Calculated properties

We ran DFT (r2SCAN) on ScMgGa in P6_3/mmc, No. 194 and found that its density is 4.01 g cm⁻³, its energy relative to competing phases is -7 meV per atom, its cohesive energy per atom is 3.34 eV/atom and its DOS(EF) is 0.17 per eV per atom.
When Rb3AuGe4 in Pmmn, No. 59 is calculated with r²SCAN+rVV10, the atomic volume is 32.3 Å^3/atom. Measurements on it find a volume of 32.68 Å³/atom (diffraction).
We ran r²SCAN+rVV10 on K4Ra2SnAs4 in Pna2_1, No. 33 and found that its heat of formation is -0.82 eV/atom.
When MnPtSi in Pnma is calculated with DFT (r2SCAN), the maximum on-site magnetic moment is 3.68 μ_B, the spontaneous magnetization is 0.94 T, the absolute value of the spin polarization at EF is 0.0 % and the E(lowest non-FM order) − E(FM) is 14 meV per magnetic atom. When it is measured, the saturation moment per atom is 0.9667 μB (powder, in a saturating field, 1.8 K, SQUID magnetometry).
We ran DFT (r2SCAN) on NaMnF4 in I41md and found that its density is 3.27 g cm⁻³, its energy relative to competing phases is 19 meV per atom and its cohesive energy per atom is 4.24 eV/atom.
When cubic elpasolite Cs2NaYF6 is calculated with DFT (r2SCAN), the shear modulus is 20.8 GPa and the Young's modulus (Y) is 53 GPa.
We ran DFT (r2SCAN) on SrNi12B6 in R-3m, No. 166 and found that its computed bandgap is 0.00 eV.
We ran r²SCAN0 on Cs(PF6)Ne2 in Fm-3m, No. 225 and found that its magnetization M is 0.00 Bohr magnetons per atom.
We ran DFT (r2SCAN) on PtSnTe in Pca2_1, No. 29 and found that its heat of formation is -0.57 eV/atom.
When Na2LiGaP2 in P-4m2, No. 115 is calculated with DD-RSH-CAM with spin-orbit coupling, the computed bandgap is 1.62 eV.
When HfZrSe2S2 in P3m1, No. 156 is calculated with hybrid DFT (HSE06), the computed bandgap is 1.32 eV.
We ran r²SCAN+D4 on Ag5BiSe4 in Cmc21 and found that its heat of formation is -0.18 eV/atom.
When Ca8Ni in Fm-3m is calculated with DFT (PBE), the computed bandgap is 0.00 eV.
We ran DFT (r2SCAN) on the (112) surface of HfCo2Si2 in I4/mmm (no spin) and found that its surface energy per unit area is 2.41 J m-2.
When Pa2Mo2O11 in Pmm2, No. 25 is calculated with DFT (r2SCAN), the density is 3.86 g cm⁻³, the energy relative to competing phases is 80 meV per atom and the cohesive energy per atom is 6.46 eV/atom.
We ran r²SCAN+D4 on NbMoO4 in C2/m, No. 12 and found that its magnetization M is 0.00 Bohr magnetons per atom.
We ran DFT (PBE) on NaI in P63mc and found that its bulk modulus B0 is 10 GPa. In experiments on NaI (NaCl structure, Fm-3m), the bulk modulus is 15.1 GPa (298 K, adiabatic).
When RbCa(OH)3 in R3 is calculated with optB86b-vdW, the computed bandgap is 3.89 eV.
When Rh4Pt2Hg7Pb5 in Cm, No. 8 is calculated with r²SCAN+rVV10, the bulk modulus B0 is 95 GPa.
We ran DFT (r2SCAN) on VRu2Be in Fm-3m, No. 225 and found that its bulk modulus B0 is 260 GPa.
We ran r²SCAN+rVV10 on PoTeSe in R3m and found that its exfoliation energy is 18.8 meV Å⁻².
We ran DFT (PBEsol) on Na2C2O5 in P2_1, No. 4 and found that its heat of formation is -1.67 eV/atom.
We ran hybrid DFT (HSE06) on NaBO2 in Cmc21 and found that its heat of formation is -2.31 eV/atom. Measurements on NaBO2 (R-3c) find a formation enthalpy of -977 kJ/mol, or -2.531 eV/atom (298 K).
When half-Heusler MgNiSb is calculated with DFT (PBEsol), the atomic volume is 18.1 Å^3/atom.